Computed values

crystal, space group, functional, volume [A^3/atom], experimental value
orthorhombic GeS, "Pnma, orthorhombic", rev-vdW-DF2, 21, volume = 20.54 Å³/atom (diffraction)